Relaxed structures from a DFT study of Cd on Mo's site in MoTe2 (P63/mmc)

They can include metastable forms and reference structures, such as a clean host or a free molecule. Learned potentials proposed many of the starting structures, and made any amorphous part.

A periodic cell (CdMo17Te36, charge +2, atomic moments summing to 1.6 μB), relaxed in r2SCAN+rVV10:
54
Lattice="10.6266 0 0 5.3133 9.2029 0 0 0 14.1809" pbc="T T T"
Te 12.342 7.171 1.549
Te 5.32 0.937 1.556
Te 8.918 7.167 1.628
Te 10.65 4.278 1.734
Te 5.318 7.138 1.75
Te 1.934 0.896 1.757
Te 8.688 0.868 1.793
Te 3.508 4.039 1.764
Te 7.104 4.057 1.763
Mo 3.777 1.943 3.522
Mo 6.848 1.955 3.524
Cd 10.577 2.075 3.528
Mo 5.295 5.081 3.526
Mo 8.824 5.274 3.526
Mo 12.469 5.34 3.526
Mo 14.004 7.941 3.526
Mo 7.211 8.008 3.522
Mo 10.666 8.182 3.525
Te 1.923 0.905 5.278
Te 8.681 0.871 5.258
Te 3.506 4.037 5.285
Te 7.106 4.054 5.288
Te 10.648 4.294 5.329
Te 5.32 7.136 5.303
Te 8.915 7.171 5.421
Te 5.315 0.936 5.492
Te 12.345 7.174 5.502
Te 3.538 2.036 8.831
Te 7.087 2.037 8.829
Te 10.626 2.034 8.815
Te 5.315 5.097 8.815
Te 8.85 5.101 8.829
Te 12.4 5.097 8.832
Te 7.081 8.165 8.823
Te 10.626 8.172 8.846
Te 14.178 8.169 8.828
Mo 1.766 1.014 10.619
Mo 5.318 1.024 10.623
Mo 8.869 1.019 10.619
Mo 3.556 4.085 10.62
Mo 7.083 4.085 10.621
Mo 10.626 4.075 10.619
Mo 5.32 7.14 10.617
Mo 8.853 7.148 10.62
Mo 12.411 7.148 10.618
Te 3.537 2.035 12.41
Te 7.091 2.038 12.413
Te 10.627 2.034 12.422
Te 5.315 5.101 12.422
Te 8.851 5.099 12.414
Te 12.402 5.097 12.407
Te 7.08 8.166 12.411
Te 10.629 8.167 12.396
Te 14.176 8.168 12.409

A periodic cell (CdMo17Te36, charge +1, atomic moments summing to 2.3 μB), relaxed in r2SCAN+rVV10:
54
Lattice="10.6266 0 0 5.3133 9.2029 0 0 0 14.1809" pbc="T T T"
Te 5.293 0.969 1.637
Te 8.879 7.171 1.575
Te 12.338 7.165 1.65
Te 1.907 0.817 1.686
Te 7.061 4.063 1.73
Te 10.518 4.312 1.682
Te 5.283 7.137 1.725
Te 8.76 0.954 1.777
Te 3.477 4.052 1.792
Mo 3.639 1.917 3.524
Mo 6.907 2.008 3.523
Cd 10.816 2.167 3.51
Mo 5.326 5.115 3.525
Mo 12.332 5.249 3.526
Mo 8.698 5.327 3.525
Mo 7.189 7.933 3.521
Mo 14.068 8.034 3.524
Mo 10.581 8.164 3.523
Te 8.783 0.972 5.247
Te 3.478 4.05 5.258
Te 7.065 4.062 5.319
Te 5.286 7.138 5.324
Te 1.904 0.821 5.359
Te 5.292 0.968 5.41
Te 10.518 4.312 5.369
Te 12.341 7.169 5.399
Te 8.879 7.176 5.473
Te 3.546 2.035 8.823
Te 7.092 2.034 8.824
Te 10.634 2.034 8.818
Te 5.313 5.096 8.817
Te 8.853 5.099 8.832
Te 12.404 5.099 8.822
Te 7.083 8.166 8.832
Te 10.633 8.173 8.838
Te 14.176 8.172 8.821
Mo 1.778 1.017 10.619
Mo 5.323 1.023 10.619
Mo 8.87 1.017 10.618
Mo 3.55 4.082 10.617
Mo 7.084 4.081 10.618
Mo 10.636 4.081 10.617
Mo 5.317 7.141 10.615
Mo 8.86 7.149 10.618
Mo 12.414 7.146 10.616
Te 3.546 2.036 12.413
Te 7.093 2.035 12.412
Te 10.633 2.035 12.418
Te 5.313 5.098 12.416
Te 8.853 5.098 12.404
Te 12.405 5.1 12.412
Te 7.082 8.165 12.405
Te 10.636 8.169 12.4
Te 14.176 8.169 12.409

A periodic cell (CdMo17Te36, charge +1, atomic moments summing to 2.3 μB), relaxed in r2SCAN+rVV10 with forces of up to 0.12 eV/Å left:
54
Lattice="10.6266 0 0 5.3133 9.2029 0 0 0 14.1809" pbc="T T T"
Te 5.308 0.997 1.644
Te 8.896 7.202 1.594
Te 12.351 7.202 1.641
Te 1.931 0.876 1.709
Te 7.078 4.101 1.747
Te 10.557 4.331 1.733
Te 5.302 7.187 1.744
Te 8.723 0.97 1.754
Te 3.498 4.09 1.807
Mo 3.676 1.957 3.541
Mo 6.913 2.038 3.535
Cd 10.742 2.118 3.5
Mo 5.341 5.155 3.539
Mo 12.375 5.319 3.543
Mo 8.722 5.365 3.541
Mo 7.211 7.987 3.534
Mo 14.06 8.069 3.535
Mo 10.606 8.19 3.538
Te 8.767 0.998 5.274
Te 3.5 4.091 5.275
Te 7.08 4.098 5.328
Te 5.302 7.188 5.331
Te 1.92 0.885 5.36
Te 5.312 0.994 5.433
Te 10.558 4.331 5.351
Te 12.357 7.208 5.436
Te 8.891 7.208 5.483
Te 3.538 2.059 8.833
Te 7.083 2.059 8.835
Te 10.624 2.058 8.827
Te 5.307 5.123 8.826
Te 8.847 5.122 8.838
Te 12.396 5.122 8.83
Te 7.075 8.191 8.839
Te 10.624 8.197 8.848
Te 14.169 8.196 8.832
Mo 1.769 1.04 10.628
Mo 5.314 1.047 10.628
Mo 8.861 1.042 10.627
Mo 3.544 4.107 10.625
Mo 7.078 4.108 10.627
Mo 10.628 4.104 10.625
Mo 5.311 7.166 10.624
Mo 8.852 7.171 10.626
Mo 12.405 7.17 10.624
Te 3.538 2.06 12.42
Te 7.084 2.06 12.42
Te 10.624 2.058 12.427
Te 5.306 5.122 12.425
Te 8.849 5.12 12.415
Te 12.397 5.122 12.419
Te 7.076 8.187 12.414
Te 10.627 8.191 12.406
Te 14.168 8.191 12.416

A periodic cell (CdMo17Te36, atomic moments summing to 1.6 μB), relaxed in r2SCAN+rVV10 with forces of up to 0.21 eV/Å left:
54
Lattice="10.6266 0 0 5.3133 9.2029 0 0 0 14.1809" pbc="T T T"
Te 1.934 0.793 1.601
Te 10.495 4.379 1.6
Te 8.877 7.188 1.602
Te 5.329 1.008 1.668
Te 7.058 4.086 1.728
Te 5.279 7.156 1.724
Te 12.375 7.214 1.672
Te 3.473 4.073 1.79
Te 8.906 1.07 1.893
Mo 3.596 1.923 3.507
Mo 6.947 2.053 3.541
Cd 11.074 2.319 3.452
Mo 5.319 5.131 3.523
Mo 8.703 5.319 3.527
Mo 12.299 5.252 3.508
Mo 7.168 7.971 3.519
Mo 14.098 8.084 3.542
Mo 10.605 8.194 3.52
Te 3.461 4.064 5.238
Te 8.809 1.015 5.281
Te 7.056 4.098 5.326
Te 5.291 7.153 5.325
Te 1.87 0.825 5.385
Te 5.286 0.998 5.382
Te 10.492 4.314 5.393
Te 8.867 7.19 5.433
Te 12.349 7.18 5.377
Te 3.538 2.043 8.805
Te 7.083 2.042 8.805
Te 10.627 2.047 8.805
Te 5.299 5.105 8.803
Te 8.843 5.109 8.811
Te 12.394 5.11 8.803
Te 7.073 8.174 8.814
Te 10.624 8.181 8.819
Te 14.166 8.183 8.804
Mo 1.773 1.023 10.604
Mo 5.314 1.031 10.603
Mo 8.86 1.027 10.601
Mo 3.537 4.088 10.602
Mo 7.075 4.088 10.601
Mo 10.626 4.096 10.603
Mo 5.305 7.152 10.601
Mo 8.85 7.156 10.601
Mo 12.404 7.157 10.602
Te 3.54 2.043 12.402
Te 7.087 2.041 12.4
Te 10.625 2.046 12.402
Te 5.302 5.105 12.402
Te 8.841 5.109 12.389
Te 12.396 5.112 12.4
Te 7.074 8.169 12.39
Te 10.625 8.177 12.388
Te 14.166 8.183 12.399

A periodic cell (CdMo17Te36, atomic moments summing to 1.6 μB), relaxed in r2SCAN+rVV10 with forces of up to 0.12 eV/Å left:
54
Lattice="10.6266 0 0 5.3133 9.2029 0 0 0 14.1809" pbc="T T T"
Te 5.309 0.961 1.625
Te 12.361 7.167 1.627
Te 1.909 0.866 1.677
Te 10.589 4.269 1.678
Te 8.893 7.156 1.679
Te 8.719 0.918 1.758
Te 3.465 4.025 1.803
Te 7.082 4.069 1.767
Te 5.304 7.125 1.756
Mo 3.695 1.905 3.547
Mo 6.898 1.982 3.532
Cd 10.711 2.103 3.509
Mo 5.287 5.078 3.54
Mo 8.803 5.235 3.544
Mo 12.379 5.289 3.542
Mo 7.17 8.042 3.529
Mo 14.043 8.012 3.533
Mo 10.664 8.187 3.538
Te 8.759 0.941 5.277
Te 3.47 4.026 5.285
Te 7.081 4.065 5.312
Te 5.305 7.134 5.314
Te 1.901 0.88 5.377
Te 5.334 0.96 5.449
Te 10.591 4.271 5.404
Te 8.886 7.168 5.4
Te 12.368 7.173 5.446
Te 3.543 2.029 8.832
Te 7.09 2.031 8.834
Te 10.629 2.03 8.829
Te 5.312 5.095 8.827
Te 8.85 5.096 8.832
Te 12.4 5.096 8.83
Te 7.081 8.161 8.833
Te 10.627 8.167 8.847
Te 14.175 8.169 8.832
Mo 1.777 1.008 10.627
Mo 5.32 1.018 10.628
Mo 8.864 1.012 10.628
Mo 3.547 4.077 10.624
Mo 7.085 4.078 10.626
Mo 10.63 4.082 10.626
Mo 5.317 7.14 10.626
Mo 8.853 7.142 10.626
Mo 12.41 7.143 10.624
Te 3.543 2.032 12.42
Te 7.091 2.031 12.422
Te 10.63 2.032 12.424
Te 5.311 5.094 12.425
Te 8.851 5.097 12.418
Te 12.402 5.097 12.417
Te 7.083 8.16 12.42
Te 10.629 8.163 12.407
Te 14.173 8.166 12.418

A periodic cell (CdMo17Te36, charge -3, atomic moments summing to 0.9 μB), relaxed in r2SCAN+rVV10:
54
Lattice="10.6266 0 0 5.3133 9.2029 0 0 0 14.1809" pbc="T T T"
Te 1.918 0.883 1.642
Te 10.585 4.31 1.634
Te 5.332 1.005 1.672
Te 8.891 7.195 1.673
Te 12.398 7.201 1.694
Te 8.843 1.013 1.78
Te 3.506 4.066 1.822
Te 7.115 4.082 1.782
Te 5.321 7.164 1.77
Mo 3.657 1.929 3.547
Mo 6.958 1.992 3.54
Cd 10.963 2.258 3.541
Mo 5.339 5.125 3.545
Mo 8.842 5.291 3.546
Mo 12.355 5.257 3.543
Mo 7.193 8.066 3.544
Mo 14.102 8.092 3.55
Mo 10.638 8.209 3.545
Te 8.847 1.014 5.305
Te 3.505 4.068 5.268
Te 7.117 4.08 5.302
Te 5.324 7.161 5.326
Te 1.919 0.884 5.443
Te 5.341 1.004 5.419
Te 8.892 7.194 5.418
Te 12.396 7.193 5.398
Te 10.584 4.306 5.458
Te 7.101 2.048 8.831
Te 3.555 2.053 8.833
Te 10.64 2.055 8.849
Te 5.323 5.118 8.842
Te 8.862 5.121 8.833
Te 12.411 5.119 8.828
Te 7.092 8.183 8.833
Te 14.184 8.197 8.822
Te 10.636 8.191 8.854
Mo 1.803 1.02 10.634
Mo 8.86 1.026 10.635
Mo 5.33 1.05 10.64
Mo 3.548 4.094 10.635
Mo 7.107 4.091 10.635
Mo 10.64 4.125 10.637
Mo 5.325 7.178 10.635
Mo 8.854 7.16 10.635
Mo 12.43 7.161 10.63
Te 7.106 2.048 12.449
Te 3.552 2.052 12.443
Te 10.64 2.054 12.422
Te 5.324 5.116 12.428
Te 8.86 5.12 12.437
Te 12.414 5.122 12.437
Te 7.094 8.184 12.437
Te 10.64 8.182 12.416
Te 14.181 8.193 12.44

A periodic cell (CdMo37Te76, charge -2, atomic moments summing to 1.8 μB), relaxed in r2SCAN+rVV10 with forces of up to 0.17 eV/Å left:
114
Lattice="-12.3977 -9.2029 0 -14.1688 6.1353 0 -7.0844 0 -14.1809" pbc="T T T"
Te -17.515 -8.293 -12.484
Te -19.504 -4.916 -12.477
Te -28.236 -2.099 -12.478
Te -10.707 -2.094 -12.462
Te -21.27 -1.954 -12.472
Te -17.72 -1.963 -12.483
Te -9.031 0.936 -12.466
Te -12.479 0.98 -12.479
Te -17.647 4.036 -12.471
Te -16.009 -5.156 -12.379
Te -26.536 -5.141 -12.429
Te -22.998 -5.136 -12.404
Te -24.755 -2.053 -12.435
Te -14.208 -2.078 -12.428
Te -26.597 0.992 -12.439
Te -15.949 1.013 -12.45
Te -23.048 1.06 -12.438
Te -19.5 1.058 -12.43
Te -21.269 4.144 -12.402
Mo -15.754 -7.269 -10.637
Cd -19.416 -7.137 -10.634
Mo -28.304 -4.119 -10.638
Mo -24.778 -4.093 -10.639
Mo -14.188 -4.12 -10.635
Mo -21.304 -3.915 -10.637
Mo -17.728 -3.903 -10.635
Mo -26.529 -1.055 -10.639
Mo -8.993 -1.106 -10.638
Mo -23.015 -0.972 -10.636
Mo -19.486 -0.988 -10.637
Mo -15.965 -1.01 -10.638
Mo -12.438 -1.04 -10.637
Mo -24.847 2.028 -10.636
Mo -17.694 2.032 -10.638
Mo -14.193 2.004 -10.638
Mo -10.806 1.982 -10.639
Mo -21.278 2.073 -10.638
Mo -19.355 4.998 -10.637
Te -16.008 -5.16 -8.893
Te -22.999 -5.137 -8.873
Te -21.269 4.144 -8.872
Te -17.514 -8.294 -8.789
Te -12.427 -5.146 -8.835
Te -19.504 -4.912 -8.788
Te -28.234 -2.1 -8.799
Te -24.758 -2.053 -8.84
Te -14.207 -2.076 -8.846
Te -10.706 -2.093 -8.811
Te -21.267 -1.955 -8.802
Te -17.719 -1.961 -8.79
Te -9.028 0.938 -8.814
Te -15.949 1.013 -8.827
Te -12.477 0.981 -8.797
Te -23.046 1.06 -8.836
Te -19.501 1.058 -8.846
Te -17.645 4.035 -8.805
Te -14.137 4.063 -8.848
Te -19.478 -7.157 -5.362
Te -17.703 -4.086 -5.354
Te -8.856 -1.028 -5.355
Te -10.63 2.049 -5.356
Te -15.928 -7.157 -5.346
Te -12.394 -7.157 -5.324
Te -24.795 -4.084 -5.341
Te -21.26 -4.082 -5.35
Te -14.167 -4.092 -5.34
Te -10.632 -4.094 -5.337
Te -23.028 -1.022 -5.336
Te -19.482 -1.02 -5.343
Te -15.935 -1.019 -5.34
Te -12.399 -1.026 -5.343
Te -5.309 -1.028 -5.35
Te -21.256 2.045 -5.344
Te -17.711 2.045 -5.34
Te -14.17 2.052 -5.341
Te -15.937 5.116 -5.337
Mo -19.479 -5.106 -3.563
Mo -12.397 1.025 -3.551
Mo -8.856 1.022 -3.564
Mo -5.308 1.022 -3.558
Mo -14.171 -8.181 -3.533
Mo -23.026 -5.112 -3.546
Mo -15.94 -5.111 -3.547
Mo -12.398 -5.107 -3.532
Mo -8.856 -5.112 -3.543
Mo -24.788 -2.047 -3.53
Mo -21.252 -2.041 -3.544
Mo -17.708 -2.044 -3.548
Mo -14.168 -2.046 -3.543
Mo -10.624 -2.044 -3.547
Mo -7.084 -2.045 -3.549
Mo -19.483 1.024 -3.545
Mo -15.938 1.026 -3.543
Mo -17.71 4.091 -3.544
Mo -14.165 4.094 -3.542
Te -21.247 -4.094 -1.755
Te -17.713 -4.092 -1.752
Te -12.395 -1.018 -1.751
Te -8.851 -1.016 -1.757
Te -5.314 -1.019 -1.753
Te -10.621 2.041 -1.759
Te -7.084 2.049 -1.769
Te -15.947 -7.155 -1.746
Te -12.396 -7.158 -1.732
Te -24.79 -4.096 -1.737
Te -14.174 -4.088 -1.739
Te -10.622 -4.084 -1.74
Te -7.085 -4.089 -1.747
Te -23.016 -1.02 -1.737
Te -19.477 -1.022 -1.75
Te -15.94 -1.02 -1.749
Te -17.712 2.046 -1.748
Te -14.164 2.048 -1.746
Te -15.94 5.109 -1.738

A periodic cell (CdMo37Te76, atomic moments summing to 2 μB), relaxed in r2SCAN+rVV10 with forces of up to 0.12 eV/Å left:
114
Lattice="-12.3977 -9.2029 0 -14.1688 6.1353 0 -7.0844 0 -14.1809" pbc="T T T"
Te -17.539 -8.335 -12.495
Te -19.539 -4.852 -12.5
Te -28.28 -2.069 -12.463
Te -10.708 -2.073 -12.487
Te -17.712 -1.963 -12.464
Te -21.287 -1.915 -12.475
Te -12.464 0.993 -12.498
Te -17.643 4.035 -12.478
Te -26.544 -5.116 -12.428
Te -23.005 -5.107 -12.406
Te -15.991 -5.133 -12.406
Te -14.192 -2.057 -12.424
Te -24.787 -2.031 -12.441
Te -26.595 1.016 -12.439
Te -15.934 1.026 -12.447
Te -8.964 0.971 -12.363
Te -23.058 1.071 -12.439
Te -19.491 1.062 -12.431
Te -21.259 4.119 -12.409
Mo -15.824 -7.223 -10.636
Cd -19.272 -7.005 -10.634
Mo -28.323 -4.102 -10.636
Mo -24.791 -4.069 -10.638
Mo -14.19 -4.106 -10.637
Mo -21.307 -3.873 -10.638
Mo -17.717 -3.941 -10.637
Mo -8.991 -1.156 -10.634
Mo -26.554 -1.027 -10.637
Mo -23.044 -0.958 -10.637
Mo -19.49 -0.98 -10.636
Mo -15.947 -0.998 -10.637
Mo -12.411 -1.01 -10.636
Mo -17.684 2.041 -10.636
Mo -14.162 2.027 -10.637
Mo -10.822 2.012 -10.637
Mo -24.844 2.068 -10.635
Mo -21.275 2.064 -10.635
Mo -19.355 4.979 -10.634
Te -23.006 -5.106 -8.871
Te -15.99 -5.132 -8.867
Te -8.962 0.975 -8.912
Te -21.258 4.119 -8.859
Te -17.538 -8.334 -8.774
Te -12.426 -5.12 -8.834
Te -19.54 -4.851 -8.771
Te -28.278 -2.067 -8.809
Te -14.192 -2.058 -8.848
Te -10.708 -2.074 -8.783
Te -24.787 -2.032 -8.834
Te -17.712 -1.964 -8.81
Te -21.289 -1.917 -8.799
Te -15.934 1.025 -8.827
Te -12.462 0.994 -8.776
Te -23.058 1.069 -8.833
Te -19.49 1.06 -8.841
Te -17.642 4.035 -8.792
Te -14.145 4.087 -8.845
Te -19.476 -7.158 -5.355
Te -10.622 2.045 -5.352
Te -15.931 -7.156 -5.342
Te -12.395 -7.156 -5.328
Te -24.796 -4.088 -5.339
Te -21.259 -4.083 -5.346
Te -17.703 -4.086 -5.348
Te -14.169 -4.09 -5.338
Te -10.631 -4.093 -5.337
Te -23.031 -1.022 -5.336
Te -19.483 -1.019 -5.342
Te -15.939 -1.02 -5.34
Te -12.4 -1.025 -5.341
Te -8.853 -1.023 -5.349
Te -5.309 -1.031 -5.342
Te -21.256 2.042 -5.343
Te -17.712 2.045 -5.338
Te -14.171 2.05 -5.341
Te -15.937 5.113 -5.335
Mo -19.48 -5.109 -3.559
Mo -12.397 1.024 -3.551
Mo -8.852 1.022 -3.555
Mo -5.309 1.022 -3.552
Mo -14.168 -8.18 -3.537
Mo -23.024 -5.114 -3.548
Mo -15.941 -5.112 -3.543
Mo -12.4 -5.109 -3.533
Mo -8.858 -5.113 -3.544
Mo -24.794 -2.048 -3.533
Mo -21.255 -2.041 -3.545
Mo -17.711 -2.044 -3.546
Mo -14.171 -2.044 -3.543
Mo -10.626 -2.043 -3.548
Mo -7.086 -2.048 -3.548
Mo -19.484 1.023 -3.544
Mo -15.94 1.024 -3.543
Mo -17.709 4.09 -3.54
Mo -14.168 4.09 -3.541
Te -21.249 -4.092 -1.756
Te -17.713 -4.091 -1.751
Te -12.396 -1.019 -1.752
Te -8.853 -1.02 -1.755
Te -5.316 -1.022 -1.753
Te -10.622 2.041 -1.757
Te -7.082 2.05 -1.762
Te -15.94 -7.158 -1.745
Te -12.396 -7.156 -1.735
Te -24.791 -4.1 -1.744
Te -14.175 -4.084 -1.743
Te -10.623 -4.084 -1.743
Te -7.087 -4.091 -1.747
Te -23.021 -1.021 -1.741
Te -19.481 -1.022 -1.75
Te -15.942 -1.02 -1.748
Te -17.711 2.043 -1.747
Te -14.165 2.044 -1.747
Te -15.938 5.115 -1.74

A periodic cell (CdMo37Te76, charge +2, atomic moments summing to 1.4 μB), relaxed in r2SCAN+rVV10 with forces of up to 0.14 eV/Å left:
114
Lattice="-12.3977 -9.2029 0 -14.1688 6.1353 0 -7.0844 0 -14.1809" pbc="T T T"
Te -17.545 -8.318 -12.469
Te -19.545 -4.833 -12.483
Te -28.279 -2.059 -12.479
Te -10.692 -2.049 -12.481
Te -21.285 -1.92 -12.486
Te -17.718 -1.943 -12.486
Te -12.453 1.022 -12.495
Te -17.663 4.061 -12.492
Te -26.571 -5.105 -12.426
Te -23.043 -5.076 -12.431
Te -16.004 -5.12 -12.403
Te -24.805 -2.013 -12.433
Te -14.188 -2.037 -12.416
Te -26.603 1.038 -12.45
Te -15.946 1.042 -12.439
Te -8.953 1.001 -12.362
Te -23.066 1.067 -12.436
Te -19.499 1.065 -12.423
Te -21.269 4.103 -12.437
Mo -15.82 -7.228 -10.636
Cd -19.256 -6.967 -10.635
Mo -28.354 -4.079 -10.635
Mo -24.809 -4.058 -10.636
Mo -14.192 -4.098 -10.637
Mo -21.366 -3.881 -10.635
Mo -17.734 -3.907 -10.635
Mo -8.947 -1.141 -10.636
Mo -26.585 -0.997 -10.637
Mo -23.035 -0.971 -10.636
Mo -19.492 -0.995 -10.635
Mo -15.973 -0.998 -10.636
Mo -12.398 -0.979 -10.636
Mo -14.163 2.036 -10.636
Mo -24.855 2.071 -10.636
Mo -21.289 2.074 -10.636
Mo -17.701 2.079 -10.635
Mo -10.81 2.065 -10.635
Mo -19.403 4.963 -10.635
Te -16.002 -5.118 -8.868
Te -14.187 -2.037 -8.855
Te -8.954 1.003 -8.91
Te -17.542 -8.317 -8.801
Te -23.044 -5.074 -8.84
Te -12.435 -5.097 -8.823
Te -19.546 -4.831 -8.786
Te -28.277 -2.057 -8.793
Te -24.805 -2.013 -8.84
Te -10.693 -2.049 -8.791
Te -21.286 -1.92 -8.784
Te -17.718 -1.943 -8.785
Te -15.945 1.041 -8.834
Te -12.454 1.022 -8.777
Te -23.065 1.067 -8.835
Te -19.5 1.065 -8.848
Te -21.269 4.104 -8.835
Te -17.662 4.061 -8.778
Te -14.172 4.097 -8.846
Te -19.475 -7.159 -5.354
Te -10.621 2.044 -5.351
Te -15.931 -7.16 -5.339
Te -12.394 -7.158 -5.33
Te -24.798 -4.088 -5.335
Te -21.258 -4.085 -5.342
Te -17.704 -4.086 -5.349
Te -14.169 -4.09 -5.338
Te -10.628 -4.094 -5.333
Te -23.029 -1.022 -5.334
Te -19.482 -1.017 -5.338
Te -15.938 -1.019 -5.342
Te -12.399 -1.025 -5.341
Te -8.852 -1.021 -5.347
Te -5.31 -1.029 -5.336
Te -21.257 2.042 -5.341
Te -17.712 2.046 -5.336
Te -14.172 2.051 -5.34
Te -15.938 5.114 -5.333
Mo -19.477 -5.113 -3.557
Mo -12.396 1.026 -3.552
Mo -8.851 1.025 -3.554
Mo -14.164 -8.178 -3.536
Mo -23.023 -5.117 -3.548
Mo -15.941 -5.111 -3.546
Mo -12.399 -5.113 -3.537
Mo -8.853 -5.114 -3.539
Mo -24.793 -2.044 -3.533
Mo -21.254 -2.041 -3.544
Mo -17.708 -2.044 -3.548
Mo -14.171 -2.042 -3.546
Mo -10.623 -2.041 -3.548
Mo -7.087 -2.049 -3.545
Mo -19.485 1.027 -3.541
Mo -15.938 1.023 -3.544
Mo -5.311 1.024 -3.548
Mo -17.706 4.09 -3.538
Mo -14.17 4.091 -3.539
Te -21.247 -4.095 -1.757
Te -17.714 -4.091 -1.753
Te -19.479 -1.022 -1.752
Te -12.396 -1.018 -1.756
Te -8.853 -1.018 -1.754
Te -5.316 -1.023 -1.753
Te -10.624 2.04 -1.756
Te -7.084 2.049 -1.758
Te -15.939 -7.156 -1.747
Te -12.394 -7.156 -1.734
Te -24.789 -4.099 -1.746
Te -14.175 -4.086 -1.749
Te -10.624 -4.084 -1.746
Te -7.087 -4.09 -1.742
Te -23.019 -1.024 -1.739
Te -15.942 -1.022 -1.749
Te -17.71 2.043 -1.747
Te -14.165 2.042 -1.748
Te -15.938 5.116 -1.739

A periodic cell (CdMo37Te76, charge -1, atomic moments summing to 2.7 μB), relaxed in r2SCAN+rVV10 with forces of up to 0.15 eV/Å left:
114
Lattice="-12.3977 -9.2029 0 -14.1688 6.1353 0 -7.0844 0 -14.1809" pbc="T T T"
Te -17.544 -8.298 -12.485
Te -19.5 -4.908 -12.484
Te -28.27 -2.087 -12.469
Te -10.706 -2.103 -12.465
Te -21.275 -1.957 -12.47
Te -17.716 -1.973 -12.471
Te -9.035 0.915 -12.477
Te -15.946 1.016 -12.45
Te -12.476 0.981 -12.474
Te -17.656 4.036 -12.471
Te -26.543 -5.131 -12.429
Te -22.991 -5.144 -12.4
Te -15.994 -5.148 -12.399
Te -24.776 -2.056 -12.438
Te -14.205 -2.076 -12.427
Te -26.598 0.99 -12.439
Te -23.051 1.047 -12.439
Te -19.497 1.048 -12.428
Te -21.267 4.124 -12.404
Mo -15.798 -7.236 -10.636
Cd -19.445 -7.129 -10.634
Mo -28.322 -4.115 -10.637
Mo -24.78 -4.095 -10.637
Mo -14.191 -4.123 -10.635
Mo -21.286 -3.922 -10.635
Mo -17.706 -3.935 -10.633
Mo -26.546 -1.054 -10.636
Mo -8.991 -1.13 -10.636
Mo -23.033 -0.985 -10.636
Mo -19.491 -0.997 -10.635
Mo -15.96 -1.007 -10.637
Mo -12.434 -1.039 -10.636
Mo -24.845 2.019 -10.634
Mo -17.692 2.032 -10.637
Mo -14.19 2.017 -10.637
Mo -10.789 1.968 -10.637
Mo -21.281 2.057 -10.635
Mo -19.368 4.997 -10.635
Te -15.993 -5.15 -8.869
Te -22.992 -5.145 -8.874
Te -21.267 4.124 -8.867
Te -17.543 -8.3 -8.785
Te -12.429 -5.148 -8.831
Te -19.501 -4.908 -8.782
Te -28.268 -2.088 -8.804
Te -24.774 -2.058 -8.835
Te -14.204 -2.074 -8.845
Te -10.706 -2.1 -8.807
Te -21.275 -1.957 -8.801
Te -17.715 -1.972 -8.799
Te -9.035 0.917 -8.797
Te -23.05 1.046 -8.832
Te -19.497 1.049 -8.844
Te -15.946 1.016 -8.825
Te -12.475 0.983 -8.799
Te -17.654 4.034 -8.803
Te -14.145 4.073 -8.845
Te -19.479 -7.157 -5.359
Te -17.703 -4.085 -5.351
Te -8.855 -1.029 -5.35
Te -10.63 2.05 -5.351
Te -15.929 -7.156 -5.345
Te -12.395 -7.157 -5.323
Te -24.794 -4.085 -5.338
Te -21.26 -4.082 -5.347
Te -14.165 -4.091 -5.337
Te -10.631 -4.093 -5.335
Te -23.029 -1.022 -5.334
Te -19.482 -1.02 -5.342
Te -15.935 -1.02 -5.34
Te -12.398 -1.025 -5.34
Te -5.31 -1.028 -5.348
Te -21.255 2.044 -5.342
Te -17.711 2.045 -5.34
Te -14.17 2.051 -5.34
Te -15.937 5.116 -5.336
Mo -19.479 -5.106 -3.561
Mo -8.856 1.022 -3.561
Mo -5.309 1.023 -3.558
Mo -14.17 -8.181 -3.532
Mo -23.026 -5.111 -3.544
Mo -15.939 -5.11 -3.546
Mo -12.398 -5.107 -3.531
Mo -8.855 -5.112 -3.542
Mo -24.79 -2.047 -3.53
Mo -21.253 -2.041 -3.544
Mo -17.708 -2.043 -3.547
Mo -14.168 -2.044 -3.542
Mo -10.624 -2.043 -3.545
Mo -7.083 -2.045 -3.547
Mo -19.482 1.024 -3.545
Mo -15.939 1.026 -3.543
Mo -12.397 1.025 -3.548
Mo -17.71 4.09 -3.545
Mo -14.166 4.092 -3.542
Te -21.248 -4.093 -1.754
Te -17.712 -4.092 -1.753
Te -8.851 -1.017 -1.755
Te -5.314 -1.018 -1.754
Te -10.621 2.041 -1.757
Te -7.084 2.049 -1.767
Te -15.948 -7.154 -1.748
Te -12.396 -7.157 -1.733
Te -24.792 -4.096 -1.737
Te -14.174 -4.087 -1.74
Te -10.621 -4.085 -1.74
Te -7.084 -4.089 -1.747
Te -23.017 -1.019 -1.737
Te -19.478 -1.022 -1.75
Te -15.941 -1.02 -1.748
Te -12.395 -1.019 -1.749
Te -17.711 2.046 -1.749
Te -14.166 2.047 -1.746
Te -15.939 5.108 -1.74
